Simulation summary

PET-OMat-S (machine-learned potential) predicts that CrAu3 (space group Pm-3m) (biaxial ε∥ = +1%, (001) plane) has a volume of 17 Å³/atom. rVV10 predicts that NbW2MoS8 (space group P3m1) has a volume of 19 Å³/atom. HSE06 predicts that bcc Ag (at a pressure of 2.5 GPa) has a volume of 17 Å³/atom. Experimentally, Ag (Fm-3m) at ambient pressure has a volume of 17.06 Å³/atom (diffraction). PBEsol predicts that W2CoAg (space group Pmm2) (at a pressure of 2 GPa) has a volume of 14 Å³/atom. PBEsol predicts that FeTa2O6 (space group P42/mnm) has a volume of 11 Å³/atom. In experiments on FeTa2O6 (P42/mnm), the volume is 11.58 Å³/atom (diffraction). PBEsol predicts that Cs3ScF6 (space group Fm-3m) has a volume of 22 Å³/atom. PET-OMat-S+D3(BJ) (machine-learned potential) predicts that Ga4AlInN6 (space group R3) has a volume of 12 Å³/atom. CHGNet 0.3.0 (machine-learned potential) predicts that PtCu (space group Pm-3m) has a volume of 14 Å³/atom. PET-MAD-S 1.6 (machine-learned potential) predicts that ordered Al4.5In1.5N (space group P-3m1) has a volume of 17 Å³/atom. MS-PBEl predicts that Pt3Al4 (space group R-3m) has a volume of 15 Å³/atom. EAM (force field) predicts that TiPt2Al5 (space group I4/mmm) (-2.4% [100] uniaxial strain) has a volume of 16 Å³/atom. PET-OMat-S (machine-learned potential) gives TiCrMn2Rh12 (space group I4/mmm) a volume of 14 Å³/atom. r2SCAN gives Te (space group R-3) (at 0.5 GPa) a volume of 35 Å³/atom. Measurements on Te (P3121) at ambient pressure find a volume of 33.94 Å³/atom (diffraction). rVV10 gives C13H6F4O4S (space group P212121) a volume of 11 Å³/atom. When it is measured, the volume is 10.89 Å³/atom (120 K, diffraction). r2SCAN+D3(BJ) gives C4Br6 (space group C2/m) a volume of 31 Å³/atom. PBEsol gives Co3Pt2 (space group P-3m1) (biaxial ε∥ = +0.75%, (0001) plane) a volume of 13 Å³/atom.